DFT results

GGA-PBEsol gives Mo5Ru3Ni2 [#8] (at p = 5 GPa) a volume of 13.5 Å³/atom. r²SCAN gives Cd4ZnO5 [I4] a volume of 12.5 Å³/atom. LDA predicts that Be5Fe [#216] (uniaxial [001] strain of +1.5%) has a volume of 7.9 Å³/atom. r2SCAN+D4 predicts that AgCu2AsSe4 [#121] has a volume of 22.4 Å³/atom. HSE06 gives NaLaZr2O6 [#31] a volume of 13.4 Å³/atom. GGA-PBEsol gives KBi2NbO6 [#146] a volume of 15.6 Å³/atom. GGA-PBEsol predicts that NaAgTa2N4 [#1] (at p = 8 GPa) has a volume of 13.9 Å³/atom. GGA-PBEsol predicts that Cu2ZnGeS2Te2 [#5] ((001) in-plane biaxial strain of +2.4%) has a volume of 22.6 Å³/atom. PET-OMat-S (machine-learned potential) predicts that Zr4Cd [#12] has a volume of 22.9 Å³/atom. PET-MAD-S 1.6 (machine-learned potential) gives LaZrN2 [#166] ((0001) in-plane biaxial strain of +1.5%) a volume of 14.9 Å³/atom. r2SCAN+D3(BJ) predicts that Sr2AgSb [#225] has a volume of 30.6 Å³/atom. GGA-PBEsol predicts that NpP [#194] has a volume of 21.2 Å³/atom. HSE06 predicts that CeNiMg [#189] has a volume of 19.8 Å³/atom. r2SCAN+D3(BJ) predicts that ordered Zr0.75Ti0.25S2 [#166] (at p = 4 GPa) has a volume of 20.5 Å³/atom. GGA-PBEsol gives V2Mn4GeSi [I4mm] a volume of 11.3 Å³/atom. SevenNet-0 (machine-learned potential) predicts that Li2MgBr4 [#65] (uniaxial [010] strain of +1.6%) has a volume of 24.5 Å³/atom. vdW-DF-cx gives Ni [Fm-3m] (+0.75% uniaxial strain along [111]) a volume of 10.6 Å³/atom. In experiments on unstrained Ni (Fm-3m), the volume is 10.94 Å³/atom (293 K, diffraction). r2SCAN+D3(BJ) gives C6Al2Cl10N2S4 [#2] a volume of 21.8 Å³/atom. As measured, it has a volume of 22.63 Å³/atom (293 K, diffraction). GGA-PBEsol gives Ni7Li3 [#12] a volume of 10.5 Å³/atom. GGA-PBEsol predicts that YTaN2O [Fmmm] has a volume of 12.1 Å³/atom. LDA gives Ti5Mo4Al [#123] a volume of 15.1 Å³/atom. r2SCAN+SOC gives HfPd2In [#123] ((001) in-plane biaxial strain of -0.8%) a volume of 18.0 Å³/atom. r²SCAN gives U2Co3Si [P63/mmc] (+3.6% biaxial strain in the (0001) plane) (remark: doubtful) a volume of 14.8 Å³/atom. GGA-PBEsol predicts that ordered Cd0.375Zn0.625Te [#160] has a volume of 30.2 Å³/atom. mBEEF predicts that La4Tl2O [I4/mmm] has a volume of 29.7 Å³/atom. HSE06 predicts that Be3HgS4 [#215] has a volume of 16.9 Å³/atom. rigid-ion Morse (force field) predicts that Ba2TiSnO6 [#123] has a volume of 13.4 Å³/atom. MEAM (force field) predicts that C4Si [#160] (uniaxial [0001] strain of +2.4%) has a volume of 7.0 Å³/atom. WC predicts that Ag4PbBi [#216] has a volume of 21.0 Å³/atom. PBEsol+D3(BJ) gives In4P2BiSb [#25] (uniaxial [100] strain of -1.5%) a volume of 29.8 Å³/atom. HSE06 gives NbB [#62] a volume of 11.3 Å³/atom. In the lab, NbB (Cmcm) shows a volume of 11.39 Å³/atom (diffraction). r²SCAN gives FeNbO3 [#148] a volume of 11.1 Å³/atom.